Computed values

Rb2Hg3Pb2S8 (P-1) / DSH / calculated energy gap 2.28 eV
Bi6O8Se (R-3) / DFT-PBEsol (remark: doubtful) / hole effective mass (harmonic mean over directions) 1.942 m_e
δ-NbNi3, -2% uniaxial strain parallel to [100] / DFT-PBEsol / volume per atom 11.8 Å3/atom; vs measured: unstrained NbNi3 (Pmmn): volume = 12.32 Å³/atom (diffraction)
Bi2Sb2SeTe5 (Cm) / r²SCAN+D3(BJ) / volume per atom 32.7 Å3/atom
BN (P-6m2), +2% uniaxial strain parallel to [1-100] / DD-r²SCANH / calculated energy gap 6.54 eV; vs measured: unstrained BN (P-6m2): optical gap = 6.04 eV (deep-UV cryogenic micro-photoluminescence of the exciton)
FeMnNi3 (Imm2) / DFT (r2SCAN) (remark: doubtful: it relaxed to a cell whose proportions differ from the given one's by over 8%) / volume per atom 11.5 Å3/atom
4H-GeC, -4.5% uniaxial deformation along [0001], cell otherwise fixed / DFT-PBEsol / frequency of the lowest Γ-point optical mode (negative values denote imaginary frequencies) 116.5 cm-1 / mean high-frequency relative permittivity 7.783 / directionally averaged long-wavelength refractive index 2.790 / birefringence (n_e − n_o) -0.054
MnTiZr6 (P-6m2) / SCAN+rVV10 / net magnetization 0.56 μB/atom
Cs2TlCrF6 (Fm-3m) / hybrid DFT (HSE06) / bulk modulus B_0 35 GPa
Hf6CoTe2 (P-62m) / PET-OMat-S (machine-learned potential) / elastic constant C44 70.16 GPa / ν (Hill average) 0.339 / v_L (polycrystal) 3.695 km s⁻¹ / shear sound speed (polycrystalline) 1.826 km s⁻¹ / θ_D^el 222.4 K
Na4CdAs2 (R-3m), (0001)-plane biaxial strain: -1.2% / DFT (r2SCAN) / volume per atom 27.7 Å3/atom
FePd4Au (Pmmm), up-up-down-down spin configuration / DFT (LDA) / maximum atom-resolved spin moment 3.053 Bohr magnetons / energy difference E − E(ferromagnetic start) 63.22 meV per Fe atom
Sr2AgO2Cl (R-3m) / DD-r²SCANH / calculated energy gap 5.31 eV
InGaAl2P4 (R3m) / rSCAN / heat of formation -0.58 eV/atom
Au4SnGeSb2 (Imma), Imma ordered phase, 46% dissimilar pairs / DFT (r2SCAN) / crystallographic density D_x 11.46 g cm⁻³ / average nearest-neighbor distance 2.758 Å / lattice parameter a 7.865 Å / cell parameter along the b axis 8.041 Å / c lattice constant 11.21 Å
LiH3NI (P2_1) / MACE-MPA-0+D3(BJ) (machine-learned potential) / heat of formation -0.88 eV/atom
La2Pt3ZnSn4 (P-4m2), (001)-plane biaxial strain: -1.5% / DFT-PBEsol / average DOS within approximately ±0.2 eV of the Fermi level 0.405 states/eV per atom / mean in-plane stress σ_∥ (positive = tensile) -0.573 GPa
Ca2PtAu (Amm2), +2.4% uniaxial strain parallel to [100] / DFT-PBEsol / average DOS within approximately ±0.2 eV of the Fermi level 0.355 states/eV per atom / Fermi-surface average of v_F 6.773 10⁵ m/s / uniaxial stress (+ tensile, − compressive) 1.449 GPa
Mg2PbS3 (P-3m1) / DFT (LDA) (remark: doubtful: it includes the strain energy of another functional's geometry) / heat of formation -1.22 eV/atom
NbSe2Cl2, 2D sheet, +1% in-plane uniaxial strain perpendicular to the shortest lattice vector / GLLB-SC / average electron effective mass 1.42 m_e
AlIn2Se3 (P1), +2.4% uniaxial strain parallel to [010] / HSE06+D3 / calculated energy gap 1.62 eV
Fr2CuCl5 (P4/mmm), -0.75% biaxial strain in the (001) plane / hybrid DFT (HSE06) (remark: doubtful: the k-mesh, or the interpolation on it, may be too coarse) / maximum atom-resolved spin moment 0.368 Bohr magnetons
KMg4PAs2 (P4/mmm), P = 3 GPa / DFT (r2SCAN) / calculated energy gap 1.34 eV
Ca3NdPd4 (P4/mmm) / MACE-MPA-0 (machine-learned potential) / heat of formation -0.71 eV/atom